Calculated properties

Calculations on tetragonal iron orthotantalate (FeTaO₄) in No. 109 (transition: Néel) with r2SCAN+U linear response yield a linear-response Curie–Weiss temperature ΘCW of -436 K. When FeTaO4 (P42/mnm) is measured, the Curie-Weiss temperature is -456 K.
Calculations on tetragonal Ni₃FeO₄ in No. 139 with r2SCAN+rVV10 yield a heat of formation of -1.14 eV per atom.
With HSE, we obtain for tetragonal Ag₂InGaS₄ in No. 82 an average volume per atom of 23.3 A^3/atom.
With r²SCAN, we obtain for orthorhombic YNiAlB in No. 63 an average volume per atom of 14.5 A^3/atom.
Calculations on orthorhombic NaCuHfS₃ in No. 63 with r²SCAN yield an average volume per atom of 19.2 A^3/atom.
With r2SCAN+rVV10, we obtain for Li2C6(CO3) in P321 a net magnetization of 0.00 μ_B/atom.
Calculations on Ni2TiS4 in C2/m with r²SCAN yield a maximum atomic magnetic moment μ_max of 1.18 Bohr magnetons, a spontaneous magnetization of 0.00 T, an absolute spin polarisation at the Fermi level of 0.0 % and an energy advantage of parallel spin alignment over the best alternative arrangement of -93 meV per magnetic atom.
Calculations on NaCuV2O6 in R-3 with r²SCAN yield a calculated direct band gap of 0.81 eV.
With r²SCAN, we obtain for Na3Ni2O5 in C2/m a heat of formation of -1.34 eV per atom.
Calculations on BiHfO3Br in P4/nmm with an optimally tuned hybrid with spin-orbit coupling yield a calculated band gap of 3.90 eV.
Calculations on tetragonal lithium scandium oxide (LiScO₂) in No. 141 with r²SCAN yield an average volume per atom of 10.1 A^3/atom.
With r2SCAN+rVV10, we obtain for CaNiN in P42/mmc an average volume per atom of 14.4 A^3/atom. In the lab, CaNiN (P42/mmc) shows a volume of 14.98 Å³/atom (diffraction).